Computed values

HSE06 run on Hg3S2I2 [#166] finished: theoretical minimum direct band gap = 2.91 eV
PBE run on Li4TeO5 [#2] finished: theoretical minimum direct band gap = 2.90 eV
HSE06 run on CaMgBiI (calcium magnesium bismuth iodide) [#164] finished: theoretical minimum direct band gap = 2.14 eV
HSE06 run on zinc-blende AlP finished: theoretical minimum direct band gap = 4.16 eV [experimental value: smallest direct gap = 3.6 eV (298 K, at zone centre)]
r2SCAN+rVV10 run on KTl5S3 [Cm] finished: theoretical minimum direct band gap = 1.52 eV
HSE06+D3 run on Bi2TeSI2 [Pmn21] finished: theoretical minimum direct band gap = 1.98 eV, ρ = 7.24 g/cm3, energy relative to competing phases = 28 meV/atom
HSE06 run on KSbSe2 [#15] finished: theoretical minimum direct band gap = 1.88 eV
r2SCAN0 run on Al2SiO5 [#4] finished: theoretical minimum direct band gap = 9.29 eV, ρ = 3.73 g/cm3, energy relative to competing phases = 8 meV/atom [experimental value: Al2SiO5 (Pnma): band gap = 9.1 eV (single crystal, XPS valence edge plus core-level electron energy loss onset); Al2SiO5 (andalusite, Pnnm): density = 3.2 g/cm³ (approximate)]